Computed values

[HSE06@PBE] AlCl3, Se substituting for Cl in a sheet, under +1% of biaxial strain in its plane, 16.7% Se (remark: doubtful): ionization potential = 7.58 eV
[DFT (PBEsol)] tetragonal Pb2NbTiO6 (No. 123): density of states within about 0.4 eV of the Fermi level = 0.237 states/eV per atom
[DFT (PBE)] η2-AlCu, (1 0 0) surface, 6.0 Å thick: mean distance to the nearest neighbour = 2.443 Å, distance between the film's outermost nuclei = 4.717 Å, shortest distance between two atoms = 2.408 Å
[DFT (PBE)] GeSiC2 (R3m): energy of formation = 0.30 eV per atom
[PBE+D3] SrCa2Cu3O6 (P2/m), N substituting for O (site 1 of 2), 1 in 12 (remark: doubtful: it includes the strain energy of another functional's geometry): substitution energy = 4.26 eV
[SevenNet-l3i5 (machine-learned potential)] rhombohedral InAl2GaO6 (No. 146): elastic Debye temperature = 628.7 K
[HSE06@PBE] trigonal MgZnO2 (No. 156), (11-20) surface, 9.8 Å thick: electron affinity = 3.34 eV
[revTPSS] CeO2 (I41/amd) (remark: doubtful: it includes the strain energy of another functional's geometry): energy of formation = -3.27 eV per atom [expt.: CeO2 (Fm-3m): formation enthalpy -3.7408 eV/atom (298 K)]
[DFT (PBE)] rhombohedral InAlBi2 (No. 166), (11-20) surface, 6.4 Å thick: work function = 4.04 eV
[DFT (PBEsol)] trigonal FePtNi (No. 156), substitutional Ga impurity at the Pt site, 25% Ga doping: density of states within about 0.4 eV of the Fermi level = 0.965 states/eV per atom, spin polarisation near the Fermi level = -42.87 %, net spin moment of the cell = 13.9 μB, largest spin moment on one atom = 2.692 μB
[PBE+D3(BJ)] monoclinic BiSbTe3 (No. 10), freestanding sheet, 3-layer: mean distance to the nearest neighbour = 3.046 Å, height between the outermost atoms = 27.68 Å, mean spacing of the layers = 10.09 Å
[DFT (PBE)] trigonal Ag5Pb2O6 (No. 162): density of states within about 0.4 eV of the Fermi level = 0.117 states/eV per atom
[DFT (PBE)] trigonal InAlPSb (No. 156): energy of formation = -0.15 eV per atom
[DFT (PBE)] beta-trisilicon tetranitride, neutral N monovacancy (site 1 of 2), supercell size: 28 atoms, chemical potential limit: N-rich: defect formation energy = 5.56 eV
[DFT (PBEsol)] monoclinic Y4In4AlGaN10 (No. 10): mean electron mass = 0.17 electron masses
[r2SCAN meta-GGA] cubic cobalt metal (No. 225): density of states within about 0.4 eV of the Fermi level = 0.744 states/eV per atom, spin polarisation near the Fermi level = -67.48 %, largest spin moment on one atom = 1.918 μB [expt.: Co (cubic close-packed (fcc), nanocrystalline, Fm-3m): ordered moment 1.8 μB (film, 21.6 nm, for Co, 300 K, SQUID magnetometry)]